Calculations on Pb substituting for W in Ta2WMoN4 (P-6m2) (1 in 4) with PBE yield a lattice parameter along the a axis of 2.928 Å, a unit-cell parameter c of 11.72 Å, a ⟨d_NN⟩ (dopant site, 6-fold coordination) of 2.392 Å and a relative change in volume per atom of 3.169 %. Calculations on orthorhombic Fe3Co intermetallic (#71) with PBEsol yield a lattice parameter along the a axis of 2.801 Å, a b lattice parameter of 3.959 Å, a unit-cell parameter c of 7.944 Å, a mass density of 8.537 g/cc, an average nearest-neighbor distance of 2.423 Å and a shortest interatomic distance of 2.422 Å. With PBEsol, we obtain for C15 HfV2 a lattice parameter along the a axis of 7.214 Å. Measurements on it find a = 7.37 Å (hydrogen-free compound). Calculations on monoclinic ordered Ge0.5Si0.5O2 (#14) with PBEsol yield a lattice parameter along the a axis of 5.119 Å, a b lattice parameter of 4.318 Å, a unit-cell parameter c of 5.118 Å and a conventional unit cell angle β of 113.9 deg. Calculations on trigonal Sr2H3I (#164) with PBE yield a lattice parameter along the a axis of 4.248 Å and a unit-cell parameter c of 7.718 Å. As measured, Sr2H3I (P-3m1) has a = 4.26, c = 7.749 Å. With PBEsol, we obtain for tetragonal zirconium nickel platinum germanide Zr2NiPtGe2 (#115) a lattice parameter along the a axis of 4.215 Å, a unit-cell parameter c of 18.11 Å, a mass density of 9.003 g/cc, an average nearest-neighbor distance of 2.579 Å and a mean bond length at the Zr site for 4-fold coordination of 2.593 Å. With PBEsol, we obtain for trigonal calcium aluminum arsenide CaAlAs (#156) a lattice parameter along the a axis of 3.962 Å and a unit-cell parameter c of 5.294 Å. Calculations on a Ca-for-Mg substitution in dolomite-type MgCdC2O6 (1 out of 4) with r2SCAN yield a lattice parameter along the a axis of 4.842 Å, a unit-cell parameter c of 15.85 Å, a ⟨d_NN⟩ (dopant site, 6-fold coordination) of 2.284 Å and a relative change in volume per atom of 3.998 %. Calculations on orthorhombic tin silicide SnSi5 (#38) with PBE yield a lattice parameter along the a axis of 6.564 Å, a b lattice parameter of 3.975 Å, a unit-cell parameter c of 20.82 Å, a mass density of 3.168 g/cc, an average nearest-neighbor distance of 2.398 Å and a mean bond length at the Sn site for 4-fold coordination of 2.620 Å. With r2SCAN, we obtain for hexagonal LuThAl6 intermetallic (#187) a lattice parameter along the a axis of 6.364 Å and a unit-cell parameter c of 4.565 Å. With r2SCAN, we obtain for an As-for-Te substitution (6-fold site) in trigonal Sn2GeSeTe2 (#156) (1 out of 8) a lattice parameter along the a axis of 4.228 Å, a unit-cell parameter c of 11.22 Å, a ⟨d_NN⟩ (dopant site, 6-fold coordination) of 3.017 Å and a relative change in volume per atom of -2.798 %. Calculations on monoclinic Pt2S2SeTe (#6) with PBE+D3(BJ) yield a lattice parameter along the a axis of 4.753 Å, a b lattice parameter of 3.755 Å and a unit-cell parameter c of 6.509 Å.